First-principles data

anti-PbCl2-type Rb2Te | HSE06 | lattice constant a 9.160 Å | lattice constant b 5.577 Å | lattice constant c 11.04 Å | density 3.517 g/cm³ | mean distance to the nearest neighbour 3.643 Å | shortest distance between two atoms 3.580 Å; vs lab value: Rb2Te (phase not stated): density = 3.62 g/cm³ (pycnometric)
Ge-III, Au_Ge (site 1 of 2), 1 in 48 | r2SCAN | lattice constant a 5.966 Å | lattice constant c 7.112 Å | mean distance from the doped site to its 4 nearest neighbours 2.527 Å | change in volume per atom 0.559 %
HPb2PF10 (P-1), O_F (site 3 of 5), 5% O | r²SCAN+rVV10 | lattice constant a 4.563 Å | lattice constant b 4.710 Å | lattice constant c 8.718 Å | mean distance from the doped site to its 3 nearest neighbours 2.451 Å | change in volume per atom 0.933 %
TiHfV4O10 (Amm2), N_O (next to 1 Hf and 2 V), 1 in 30 | HSE06 | lattice constant a 10.06 Å | lattice constant b 3.755 Å | lattice constant c 9.965 Å | mean distance from the doped site to its 3 nearest neighbours 1.946 Å | change in volume per atom -0.158 %
AlSiP3 (Pnma) | HSE06 | lattice constant a 5.865 Å | lattice constant b 9.855 Å | lattice constant c 6.100 Å | density 2.788 g/cm³ | mean distance to the nearest neighbour 2.253 Å | shortest distance between two atoms 2.172 Å; vs lab value: a = 5.861, b = 9.872, c = 6.088 Å (diffraction, on the paper's own axes)
ScYSb (P4/nmm) | r2SCAN | lattice constant a 4.342 Å | lattice constant c 8.158 Å | density 5.520 g/cm³ | mean distance to the nearest neighbour 3.089 Å | shortest distance between two atoms 3.060 Å
SnAu2U (R-3m), Ga_Sn, 1 in 8 | PBEsol | lattice constant a 4.899 Å | lattice constant c 11.97 Å | mean distance from the doped site to its 8 nearest neighbours 2.904 Å | change in volume per atom -0.864 %
Pd5Ni (R32), Ag substituting for Pd (next to 3 Ni and 9 Pd), 1 in 20 | r2SCAN | lattice constant a 4.718 Å | lattice constant c 13.60 Å | mean distance from the doped site to its 12 nearest neighbours 2.759 Å | change in volume per atom 0.760 %
ZnPt2Si (P21/m) | r2SCAN | lattice constant a 5.476 Å | lattice constant b 3.579 Å | lattice constant c 6.459 Å | density 12.69 g/cm³ | mean distance to the nearest neighbour 2.463 Å | mean distance from Si to its 6 nearest neighbours 2.431 Å
In2Cu4TiMg (P4/mmm), Pt_Cu, 1 in 16 | r2SCAN | lattice constant a 4.449 Å | lattice constant c 6.221 Å | mean distance from the doped site to its 14 nearest neighbours 2.910 Å | change in volume per atom 0.857 %
Sn2CdPb3S6 (P-1), Bi_Pb (site 1 of 2), 1 in 9 | PBEsol | lattice constant a 4.114 Å | lattice constant b 8.190 Å | lattice constant c 9.157 Å | mean distance from the doped site to its 6 nearest neighbours 2.844 Å | change in volume per atom 0.014 %
Pt4Mo5 (I4/mmm) | r2SCAN | lattice constant a 8.418 Å | lattice constant c 3.889 Å
orthorhombic BaSi2, Cu_Si (site 2 of 3), 1 in 16 | r2SCAN | lattice constant a 8.783 Å | lattice constant b 6.763 Å | lattice constant c 11.82 Å | mean distance from the doped site to its 3 nearest neighbours 2.452 Å | change in volume per atom -1.000 %
CoAgK2H6 (P-3m1) | HSE06 | lattice constant a 5.668 Å | lattice constant c 5.120 Å | density 2.926 g/cm³ | mean distance to the nearest neighbour 1.854 Å | shortest distance between two atoms 1.558 Å
LiNbO3-type ZnSnO3 (R3c) | HSE06 | lattice constant a 5.264 Å | lattice constant c 14.03 Å; vs lab value: a = 5.262, c = 14.003 Å (powder)
Rh2NpGe2 (I4/mmm) | PBEsol | lattice constant a 4.048 Å | lattice constant c 10.43 Å | density 11.43 g/cm³ | mean distance to the nearest neighbour 2.573 Å | shortest distance between two atoms 2.435 Å
Al6GaP6As (R3m) | r2SCAN | lattice constant a 3.892 Å | lattice constant c 66.72 Å
PdIr2Y4 (R-3m), Lu_Y (7-fold site), 1 in 16 | r2SCAN | lattice constant a 4.823 Å | lattice constant c 23.66 Å | mean distance from the doped site to its 7 nearest neighbours 2.932 Å | change in volume per atom -0.452 %
InPd2Sr (R-3m) | r2SCAN | lattice constant a 4.627 Å | lattice constant c 15.48 Å
Ag2Ca3Ge4 (C2/m) | r2SCAN (remark: doubtful: the k-mesh, or the interpolation on it, may be too coarse) | lattice constant a 11.20 Å | lattice constant b 4.304 Å | lattice constant c 8.588 Å
SnZnSb2 (I-42d), Cd_Sn, 1 in 8 | r2SCAN | lattice constant a 6.285 Å | lattice constant c 12.71 Å | mean distance from the doped site to its 4 nearest neighbours 2.810 Å | change in volume per atom -0.590 %
Cu2MnTeO6 (R3) | PBEsol (remark: doubtful) | lattice constant a 5.218 Å | lattice constant c 13.56 Å
PtHfSi (P21/m) | r2SCAN | lattice constant a 6.559 Å | lattice constant b 3.915 Å | lattice constant c 11.24 Å
NiAs-type AlP, Co_Al, 1 in 18 | r2SCAN | lattice constant a 3.585 Å | lattice constant c 5.642 Å | mean distance from the doped site to its 6 nearest neighbours 2.430 Å | change in volume per atom -1.461 %